Calculated properties

Calculations on NaGdSe2 (R-3m) (-0.8% biaxial strain in the (0001) plane) with PBEsol0 yield a volume of 25.2 Å³ per atom.

Calculations on tungstenite (WS<sub>2</sub>) (P6<sub>3</sub>/mmc, hexagonal) with vdW-DF-C09 yield a computed band gap of 0.84 eV. In the lab, WS2 (P63/mmc) shows a band gap of 1.4 eV (layered van der Waals crystal, 300 K, ionic liquid-gated ambipolar transistor transfer curves).

With HISS, we obtain for MgPb3S4 (P3m1) a computed band gap of 1.85 eV.

Calculations on SnGe2C (R3m) (+2% biaxial strain in the (0001) plane, other dimensions held) with v2-sregTM yield a density of states within about 0.2 eV of the Fermi level of 0.059 states/eV per atom.